1. BiCa6SiN2 in Fm-3m: PBEsol V/N 22.0 A^3/atom
2. Ga2SeS in P-6m2, -1.6% uniaxial strain along [1-100]: PBE+D3(BJ) mean transverse normal strain 0.387 %
3. fluorite-type SiO2 in Fm-3m: BKS (force field) structural energy difference relative to the C2/c form 853.5 meV per atom
4. delta-MoN in P6_3mc, under uniaxial strain of +1.5% in the [0001] direction: PBEsol V/N 9.9 A^3/atom [lab value: unstrained MoN (P63mc): volume = 10.01 Å³/atom (diffraction)]
5. La2Ag4TlCd in P4/mmm: PBE electronic DOS in a window of about ±0.2 eV centered on the Fermi energy 0.717 states/eV per atom
6. FeVBr6, 2D slab: PBEsol vacuum work function 5.83 eV
7. Ti2CaBaO6 in P4mm, (001)-plane biaxial strain: -3%: MS2 electron band mass 0.81 m_0
8. V2CN in P4/mmm, (110)-plane biaxial strain: -2.4%: PBE theoretical band gap 0.00 eV